DFT results

crystal  symmetry  theory  result  measured
trigonal GST-147  -  rev-vdW-DF2  density 6.353 g/cm³; mean distance to the nearest neighbour 3.032 Å; lattice constant a 4.303 Å; lattice constant c 23.68 Å; mean distance from the Sb site to its 6 nearest neighbours 3.106 Å  density 6.503 g/cm³ (trigonal, calculated from lattice parameters), a = 4.23, c = 23.82 Å (trigonal layered 147 phase, single crystal, 300 K, powder XRD)
La2FeTiS6  Fm-3m  DFT (PBEsol)  density 5.085 g/cm³; mean distance to the nearest neighbour 2.419 Å; lattice constant a 9.084 Å; mean distance from the Fe site to its 6 nearest neighbours 2.204 Å  -
hexagonal FeSe (iron selenide)  P6₃mc  rev-vdW-DF2  density 6.925 g/cm³; mean distance to the nearest neighbour 2.290 Å; lattice constant a 3.142 Å; lattice constant c 7.564 Å; shortest distance from Fe to another atom 2.290 Å  FeSe (P4/nmm): density 6.7 g/cm³ (300 K)
cubic ordered Cd₀.₇₅Hg₀.₂₅O  Pm3̄m  DFT (PBE)  density 8.904 g/cm³; mean distance to the nearest neighbour 2.412 Å; lattice constant a 4.824 Å; mean distance from the Hg site to its 6 nearest neighbours 2.412 Å  -